Calculated properties

When ordered MgS0.25Se0.5Te0.25 (P-4m2) (uniaxial strain ∥ [110]: +1.6%) is calculated with HSE06 hybrid DFT, the calculated energy gap is 2.9 eV. We ran DD-PBE0 on IF (P21/c) and found that its calculated energy gap is 2.6 eV. When intermetallic ScPt2Zn (I4/mmm) is calculated with HSE06 hybrid DFT, the calculated energy gap is 0.0 eV. When RbPt2Se3 (rubidium platinum selenide) (R-3m) is calculated with WC, the calculated energy gap is 1.0 eV. We ran HSE06 hybrid DFT on La4Sc4SeS (C2/m) (on the lattice of La4Al4SeS) and found that its calculated energy gap is 0.0 eV. When Ga3AlP3N (Pmm2) is calculated with HSE06 hybrid DFT, the calculated energy gap is 0.6 eV. We ran DFT (PBEsol) on PbAl2HfSe6 (lead aluminum hafnium selenide) (R-3) and found that its calculated energy gap is 1.1 eV. When A15 Mo3Sn (+0.8% (110) biaxial strain) is calculated with HISS, the calculated energy gap is 0.0 eV. When ZrNbRuC (zirconium niobium ruthenium carbide) (P-6m2) is calculated with HISS, the calculated energy gap is 0.0 eV. When intermetallic Sc2PtAg (P4/mmm) is calculated with HSE06 hybrid DFT, the calculated energy gap is 0.0 eV. When HfPbO4 (hafnium lead oxide) (Cmmm) (lattice parameters set to HfSnO4 values) is calculated with HSE06 hybrid DFT, the calculated energy gap is 3.2 eV. When ZrSe2I2 (C2/m) (-1% biaxial strain in the (001) plane) is calculated with rVV10, the calculated energy gap is 1.0 eV. We ran r2SCAN meta-GGA on CuBi2F8 (C2/m) and found that its calculated energy gap is 1.1 eV. We ran r2SCAN meta-GGA on HfSnTe4 (hafnium tin telluride) (C2/m) and found that its calculated energy gap is 0.0 eV. When BiAlO3 (Cm) is calculated with DFT-LDA, the calculated energy gap is 1.9 eV. We ran DD-r2SCANH on MgZn5Se6 (magnesium zinc selenide) (P3m1) (lattice parameters set to MgZn5S6 values) and found that its calculated energy gap is 3.7 eV. We ran B3PW91 on ordered Sn0.125Si0.875 (Cm) (+1.6% biaxial strain in (001), no Poisson relaxation) and found that its calculated energy gap is 1.3 eV. When zinc blende Si0.5Ge0.5 is calculated with PBEsol+SOC, the calculated energy gap is 0.4 eV. Experiment gives Si0.5Ge0.5 (alloy, amorphous) an optical gap of 1.43 eV (film, hydrogenated a-Si,Ge:H, about 50 at.% Ge, magnetron sputtered, Tauc plot). We ran PBEsol0 on NiWO4 (nickel tungsten oxide) (P2/c) (+1% (001) biaxial strain) (remark: not the ground state) and found that its calculated energy gap is 4.3 eV. Experiment gives unstrained NiWO4 (monoclinic wolframite, P2/c) a band gap of 3.0 eV (powder, 300 K, optical absorption). We ran GW (G0W0@HSE06) on SrPdBr6 (R-3) and found that its calculated energy gap is 2.9 eV. We ran DD-r2SCANH on CsBrF (I4/mmm) and found that its calculated energy gap is 5.8 eV. We ran PBEsol0 on NaAgLiSb (sodium silver lithium antimonide) (P63mc) (+1% biaxial strain in (0001), no Poisson relaxation) and found that its calculated energy gap is 1.0 eV. When intermetallic SrCaPt2Cd (Imm2) is calculated with HISS+SOC, the calculated energy gap is 0.0 eV. When intermetallic In2Pd3Zn (P4/mmm) (lattice parameters set to Mg2Pd3Zn values) is calculated with r2SCAN meta-GGA, the calculated energy gap is 0.0 eV. When ordered Hf0.5Ti0.5Mo (P4/mmm) is calculated with HISS+SOC (remark: doubtful: it relaxed to a cell whose proportions differ from the given one's by over 8%), the calculated energy gap is 0.0 eV. When In4Al3P6Sb (Cm) is calculated with r2SCAN+D3(BJ)-ATM, the calculated energy gap is 1.5 eV. We ran DD-r2SCANH on CdZn5SSe5 (Cm) (+3.6% shear strain between [001] and [010]) and found that its calculated energy gap is 2.8 eV. When CeZrPd2Sb2 (cerium zirconium palladium antimonide) (C2/m) (uniaxial strain ∥ [11-20]: +3%) is calculated with HSE06 hybrid DFT, the calculated energy gap is 0.0 eV. When CsRbGeBr4 (I4mm) (+1% (110) biaxial strain) is calculated with evGW0@r2SCAN, the calculated energy gap is 2.5 eV. When GaBr2I (P-1) (at 2 GPa) is calculated with r2SCAN+D3(BJ), the calculated energy gap is 2.8 eV. We ran HSE06 hybrid DFT on ordered Cd0.5Hg0.5S0.75Te0.25 (Pm) and found that its calculated energy gap is 0.3 eV. When AuBO2 (Cc) (lattice parameters set to AgBO2 values) is calculated with M11, the calculated energy gap is 7.0 eV.